Computed values

Task: estimate the DFT (PBEsol) result for AsNO (I212121) (remark: without LO-TO splitting).
Answer: top optical phonon 938 cm⁻¹

Q: What does DFT-LDA give for YHBrI (P63mc) (at 3 GPa) (remark: without LO-TO splitting)?
A: The top optical phonon is 1166 cm⁻¹.

Task: estimate the DFT (PBEsol) result for Mg3Ga2O6 (R3m) (remark: doubtful).
Answer: lattice thermal conductivity along the c axis at 300 K 4.065 W/(m K)

Q: What does optB88-vdW give for NbV2C2 (R-3m)?
A: The energy of formation is -0.58 eV per atom.

Task: estimate the evGW0@PBEsol result for PbTi2O5 (Pmmn) (at 3 GPa).
Answer: calculated smallest direct gap 4.615 eV

Q: What does HSE06 hybrid DFT give for RbYS2 (P63/mmc) ((10-10)-plane biaxial strain: +2.25%)?
A: The lowest optical phonon at the zone centre (negative if imaginary) is 40.26 cm⁻¹.

Task: estimate the SG4 result for Zn3Ga2Se6 (R3) (-1% uniaxial strain parallel to [0001]).
Answer: energy relative to the unstrained cell 0.735 meV/atom and uniaxial stress, positive in tension -0.942 GPa

Q: What does r2SCAN+D3(BJ)-ATM+SOC give for Cs2CaCl2I2 (I4/mmm) (+3% uniaxial strain parallel to [100])?
A: The calculated band gap is 4.63 eV.

Task: estimate the r2SCAN meta-GGA result for Ta6Zn2AlIn3 (I4mm) (remark: without LO-TO splitting).
Answer: top optical phonon 270 cm⁻¹

Task: estimate the HSE06 hybrid DFT result for CaPdGa2Pb (I4mm).
Answer: bulk modulus 61 GPa

Q: What does DFT (PBEsol) give for MgHfPd2 (Fm-3m) (+2% biaxial strain in the (111) plane) (remark: without LO-TO splitting)?
A: The top optical phonon is 277 cm⁻¹.

Q: What does DFT (PBEsol) give for Tl2SnZn2Te4 (C2/m)?
A: The elastic Debye temperature is 144.7 K.

Q: What does r2SCAN+D4 give for RbMgTlF4 (I4mm) ((001)-plane biaxial strain: +2.4%)?
A: The static permittivity is 15.4.

Task: estimate the r2SCAN meta-GGA result for Ga2S2Se (Imm2).
Answer: lowest optical phonon at the zone centre (negative if imaginary) 51.74 cm⁻¹, mean lattice thermal conductivity at 300 K 11.01 W/(m K) and mean lattice thermal conductivity at 300 K with a single isotope of each element 11.40 W/(m K)

Q: What does MACE-MPA-0 (machine-learned potential) give for BaMg2Pt (R3m)?
A: The elastic constant C44 is 15.81 GPa, the Poisson's ratio (Hill average) is 0.308, the longitudinal speed of sound in a polycrystal is 3.270 km/s, the transverse speed of sound in a polycrystal is 1.722 km/s and the elastic Debye temperature is 187.2 K.

Q: What does TM give for AuCu4Sb (F-43m)?
A: The energy of formation is 0.01 eV per atom.

As measured, V2AlC (P63/mmc) has a shear modulus of 116 GPa (polycrystal, ultrasonic speeds of sound) and a Young's modulus of 235 GPa.
Task: estimate the DFT (PBEsol) result for V2AlC (R3m).
Answer: density of states within about 0.2 eV of the Fermi level 0.529 states/eV per atom, mean Fermi velocity 3.241 10⁵ m/s, shear modulus (Hill average) 139.1 GPa, Young's modulus (Hill average) 333.0 GPa, elastic constant C11 362.2 GPa and elastic constant C12 79.14 GPa

Q: What does HSE06 hybrid DFT give for YInCO (P63mc)?
A: The elastic constant C13 is 82.32 GPa, the elastic constant C33 is 231.5 GPa, the elastic constant C44 is 61.89 GPa, the Poisson's ratio (Hill average) is 0.264, the longitudinal speed of sound in a polycrystal is 6.249 km/s and the transverse speed of sound in a polycrystal is 3.538 km/s.

Q: What does r2SCAN meta-GGA give for MgCu2In2S5 (Cm) ((010)-plane biaxial strain: +3%)?
A: The energy relative to the unstrained cell is 14.25 meV/atom and the mean in-plane stress, positive in tension is 3.469 GPa.

Task: estimate the r2SCAN+SOC result for Zr2PdBi3 (P-4m2).
Answer: volume 24.3 Å³ per atom

Task: estimate the DFT (PBEsol) result for CsInI2 (R-3m) (remark: without LO-TO splitting).
Answer: top optical phonon 73 cm⁻¹

Task: estimate the r2SCAN meta-GGA result for ordered Ge0.1Sn0.9 (R3m).
Answer: density 5.559 g/cm³, mean distance to the nearest neighbour 2.784 Å, lattice constant a 4.588 Å, lattice constant c 56.10 Å and mean distance from the Sn site to its 4 nearest neighbours 2.817 Å

When unstrained Co2MnGa (L21, Fm-3m) is measured, the saturation moment per atom is 1.01 μB (spontaneous magnetisation at 4.2 or 5 K).
Task: estimate the r2SCAN+SOC result for Heusler Co2MnGa (Fm-3m) (+4.5% uniaxial strain parallel to [111]).
Answer: net moment 1.16 μB per atom

Task: estimate the DFT (PBEsol) result for AgPt2Zn2Ga2 (R-3m).
Answer: density of states within about 0.2 eV of the Fermi level 0.273 states/eV per atom, shear modulus (Hill average) 45.15 GPa, Young's modulus (Hill average) 122.3 GPa, elastic constant C11 231.0 GPa, elastic constant C12 141.6 GPa and elastic constant C13 82.13 GPa